{"formula": "zinc-blende aluminum arsenide", "case": "+4.5% uniaxial strain along [001]", "experiment": "unstrained AlAs (zincblende, F-43m): smallest direct gap 3.14 eV (300 K, transmission)", "xc": "DFT-PBE", "calculated minimum vertical band gap [eV]": 1.490}
{"formula": "zinc-blende BP", "sg": "F-43m", "case": "at 5 GPa", "experiment": "BP (F-43m): smallest direct gap 4.25 eV (film, photo- and electroreflectance)", "xc": "DFT-r2SCAN", "calculated minimum vertical band gap [eV]": 3.690}
{"formula": "tetragonal lithium thiogallate", "sg": "I-42d", "experiment": "LiGaS2 (orthorhombic Pna21): band gap 4.15 eV (single crystal, optical absorption)", "xc": "PBE0", "calculated minimum vertical band gap [eV]": 5.003}
{"formula": "rhombohedral barium nitride hydride", "sg": "R-3m", "case": "-0.5% biaxial strain in the (0001) plane", "xc": "HSE06@PBE", "calculated minimum vertical band gap [eV]": 2.326}
{"formula": "β-magnesium silicide", "experiment": "smallest direct gap 2.27 eV (antifluorite, E0 transition at k = 0, tentative assignment, electroreflectance)", "xc": "DFT-HSE06", "calculated minimum vertical band gap [eV]": 2.581}
{"formula": "vacancy-ordered double perovskite cesium hexachlorostannate", "sg": "Fm-3m", "experiment": "band gap 3.9 eV (vacancy-ordered double perovskite)", "xc": "DFT (LDA)", "calculated minimum vertical band gap [eV]": 2.388}
{"formula": "rhombohedral CaSnN2 (calcium tin nitride)", "sg": "R-3m", "xc": "PBE0@PBE", "calculated minimum vertical band gap [eV]": 2.684}
{"formula": "BN", "sg": "F-43m", "case": "+3% biaxial strain in the (001) plane", "experiment": "BN (hexagonal (h-BN), P63/mmc): smallest direct gap 6.4 eV (film, 300 K, photocurrent spectroscopy)", "xc": "HSE06@PBE", "calculated minimum vertical band gap [eV]": 9.919}
{"formula": "zinc-blende gallium arsenide", "sg": "F-43m", "case": "-1.5% biaxial strain in the (111) plane", "experiment": "unstrained GaAs (cubic, F-43m): band gap 1.4 eV (298 K)", "xc": "WC", "calculated minimum vertical band gap [eV]": 0.456}
{"formula": "tetragonal SiS2", "sg": "I-42d", "xc": "GW (G0W0@PBE)", "calculated minimum vertical band gap [eV]": 4.356}
{"formula": "rock-salt calcium sulfide", "experiment": "smallest direct gap 5.34 eV (NaCl structure, 2 K, at X)", "xc": "WC", "calculated minimum vertical band gap [eV]": 2.999}
{"formula": "tetragonal ScAlN2 (scandium aluminum nitride)", "sg": "P4/mmm", "xc": "GW (G0W0@PBEsol)", "calculated minimum vertical band gap [eV]": 1.837}